Calculated properties

At the LAK level, CuAlCr2Se6 (R3) (remark: doubtful: it includes the strain energy of another functional's geometry) shows an enthalpy of formation of -0.5 eV atom⁻¹.
At the SevenNet-l3i5 (machine-learned potential) level, NbTaC (P3m1) shows a G_VRH of 89.30 GPa, a VRH-averaged elastic modulus E of 237.8 GPa, an elastic stiffness constant C11 of 352.2 GPa, an elastic stiffness constant C12 of 146.3 GPa, an elastic stiffness constant C13 of 175.9 GPa and an elastic stiffness constant C33 of 437.5 GPa.
At the r²SCAN level, TiHf2NbSi8 (Pmm2) shows a calculated bandgap energy of 0.0 eV.
According to r²SCAN, NiCuAl₂ (P4/mmm) (+3% uniaxial strain along [001]) (remark: doubtful) has a strain energy of 2.674 meV/atom.
At the PBE level, Fe2Ni (P-3m1) shows a mean density of states in a window of roughly ±0.2 eV centred on EF of 0.964 states/eV per atom, a mean Fermi speed of 3.041 10⁵ m/s, a near-EF spin polarization of -65.94 %, a highest spin moment of any atom of 2.616 μB and a relative energy vs. the I4/mmm polymorph of 58.54 meV/atom.
According to PET-OMAD-S+D3(BJ) (machine-learned potential), In4Se3S (P3m1) has a G_VRH of 18.49 GPa, a VRH-averaged elastic modulus E of 47.61 GPa, an elastic stiffness constant C11 of 72.28 GPa, an elastic stiffness constant C12 of 29.63 GPa, an elastic stiffness constant C13 of 20.40 GPa and an elastic stiffness constant C33 of 55.55 GPa.
At the PBEsol level, cesium hexabromoplatinate (Cs₂PtBr₆) (Fm3̄m) shows a calculated bandgap energy of 1.4 eV. When it is measured, the optical gap is 1.88 eV (powder).
At the r²SCAN level, Bi4O3S3 (P2/m) shows a mass density of 7.825 g/cc, a ⟨dNN⟩ of 2.493 Å, an a-axis lattice constant of 6.843 Å, a lattice parameter b of 3.701 Å, a c lattice constant of 8.341 Å and an angle between the a and c axes of the conventional cell of 100.0 °.
According to PBEsol, HfNb7N8 (Pmmm) has an a-axis lattice constant of 3.106 Å, a lattice parameter b of 6.219 Å, a c lattice constant of 8.776 Å, a mass density of 9.217 g/cc and a ⟨dNN⟩ of 2.183 Å.
According to AM05, GeFe₂O₄ (I4̄2m) (remark: not the ground state; doubtful: it relaxed to a cell whose proportions differ from the given one's by over 8%) has a mean density of states in a window of roughly ±0.2 eV centred on EF of 0.653 states/eV per atom, a near-EF spin polarization of -99.67 % and a highest spin moment of any atom of 3.560 μB. As measured, GeFe2O4 (Fd-3m) has an ordered moment of 3 μB (for Fe, give or take 0.1, in a non-coplanar order with six propagation vectors, by neutron diffraction, on a single crystal).
At the PBE+U level, Mg2CrBiO6 (Cmcm) shows an enthalpy of formation of -2.3 eV atom⁻¹.
At the PET-OMAD-S+D3(BJ) (machine-learned potential) level, Cd₂AsCl (P3m1) (+1.2% biaxial strain in the (0001) plane) (remark: doubtful: it relaxed to a cell whose proportions differ from the given one's by over 8%) shows a frequency of the lowest Γ-point optical mode (negative values denote imaginary frequencies) of 19.86 1/cm.
According to PET-OMat-S (machine-learned potential), Sr2VNbO6 (P4/mmm) has a compression modulus of 151 GPa.
According to SevenNet-l3i5 (machine-learned potential), LiCuMn₄S₈ (F4̄3m) has a frequency of the lowest Γ-point optical mode (negative values denote imaginary frequencies) of 90.37 1/cm.
At the PBE level, MnCd₂ZnO₄ (P3m1) (remark: doubtful: it includes the strain energy of another functional's geometry) shows an enthalpy of formation of -1.2 eV atom⁻¹.
At the r2SCAN+rVV10 level, indium(I) chloride (InCl) (I4/mmm) shows an average volume per atom of 33 Å3/atom. In the lab, InCl (P213) shows a volume of 29.56 Å³/atom (diffraction).